Computed values

Experimentally, TiO2 (anatase, I41/amd) has a smallest direct gap of 3.5 eV. At the r2SCAN0 level, titanium dioxide-II (space group Pbcn, orthorhombic) shows a computed minimum direct band gap of 5.147 eV. At the PBE+U level, NaCrS2O8 (space group C2/m, monoclinic) shows a V/N of 12.8 Å³/atom. According to PBEsol+U, Mg4MnO5 (space group R-3m, rhombohedral) has a net magnetic moment μ of 0.50 μ_B/atom. Experiment gives Co (Fm-3m) a density of 8.72 g/cm³ (beta, fcc, x-ray) and a = 3.55 Å (β, fcc). At the DFT-PBE level, cobalt (space group Fm-3m, cubic) shows a ρ_calc of 9.029 g/cc, a mean NN distance of 2.484 Å, a unit-cell edge length a of 3.513 Å and a mean bond length between the Co site and its 12 nearest neighbours of 2.484 Å. According to DFT-PBEsol, ordered Ge0.5Si0.5O2 (space group C2221, orthorhombic) (uniaxially strained by -1% along [001]) has a unit-cell edge length a of 7.049 Å, a lattice parameter b of 7.052 Å, a cell length c of 6.927 Å, a ρ_calc of 3.177 g/cc, a mean NN distance of 1.660 Å and a shortest bond length from Ge to its first coordination sphere of 1.759 Å. At the AM05 level, ordered Ta0.5Nb0.5O2 (space group Cmmm, orthorhombic) (under an applied pressure of 8 GPa) shows a D(E) averaged from about 0.2 eV below to about 0.2 eV above EF of 0.443 states/eV per atom. At the optB88-vdW level, Sn2PbSi (space group Pmm2, orthorhombic) shows a V/N of 34.4 Å³/atom. According to LAK, ZnSnO2 (space group P4mm, tetragonal) (remark: doubtful: it includes the strain energy of another functional's geometry) has an E_form of -1.38 eV per atom. At the DFT-PBE level, Ba2PbSnO6 (space group Fm-3m, cubic) shows an E_form of -1.92 eV per atom. At the PET-MAD-S 1.6 (machine-learned potential) level, ordered Si3.5Ge1.5C2 (space group R3m, rhombohedral) shows an elastic constant C44 of 76.77 GPa, a νH of 0.246, an empirically estimated Vickers hardness of 11.53 GPa, a longitudinal sound velocity vl (polycrystalline) of 7.663 km/s, an isotropic aggregate VS of 4.448 km/s and a θD from elastic constants of 606.7 K. According to PET-OMat-S (machine-learned potential), WTa2 (space group P-3m1) (remark: without LO-TO splitting) has an ω_max(Γ) of 154 1/cm. According to DFT-PBEsol, CsO3Cl (space group Pnma, orthorhombic) (+3.6% biaxial strain parallel to (001), zero out-of-plane strain) has an effective mass of electrons of 2.26 mₑ. According to DFT-PBE, ordered Cs0.5Rb0.5Cl4 (space group Pc, monoclinic) has a V/N of 34.1 Å³/atom. At the MACE-MPA-0+D3(BJ) (machine-learned potential) level, CSi3O8 (space group C2, monoclinic) (remark: without LO-TO splitting) shows an ω_max(Γ) of 1154 1/cm. In the lab, YNbO4 (β-fergusonite, C2/c) shows a density of 5.57 g/cm³ (calculated from cell). At the DFT-PBEsol level, yttrium niobate (space group P21/c, monoclinic) shows a unit-cell edge length a of 5.810 Å, a lattice parameter b of 4.955 Å, a cell length c of 5.764 Å, a ρ_calc of 5.253 g/cc, a mean NN distance of 2.004 Å and a lattice parameter β (conventional cell) of 110.5 °. In experiments on NiSi2 (Fm-3m), the volume is 13.17 Å³/atom (diffraction). At the PET-OMat-S (machine-learned potential) level, fluorite-type nickel disilicide shows a V/N of 13.3 Å³/atom. According to DFT-r2SCAN, a sheet of In3GaSe3S (remark: doubtful) has an electron affinity χ of 3.94 eV. According to WC, ScInAl2O6 (space group R3, rhombohedral) (-4.5% strain along [0001], no Poisson relaxation) has an effective mass of electrons of 0.41 mₑ. According to DFT-PBEsol, Ce2TiO6 (space group P-3m1, trigonal) has a lowest optical-branch frequency at the BZ center (negative for an imaginary mode) of -253.7 1/cm. According to PET-OMat-S (machine-learned potential), TaZrC (space group P3m1) has an E_form of -0.59 eV per atom. At the MACE-MPA-0 (machine-learned potential) level, Sn2BiNbO6 (space group P4/mmm, tetragonal) shows a V/N of 15.5 Å³/atom. At the DFT-PBE level, In2GeSnO7 (space group Cm, monoclinic) (remark: doubtful) shows a directional harmonic mean hole mass ⟨1/mh*⟩⁻¹ of 2.277 mₑ. According to DFT-PBEsol, KLaGeO4 (space group P4/nmm) has a V/N of 13.5 Å³/atom. When TiC (Fm-3m) is measured, the volume is 10.13 Å³/atom (diffraction). According to DFT (LDA), TiC (space group P63/mmc) has a V/N of 11.5 Å³/atom.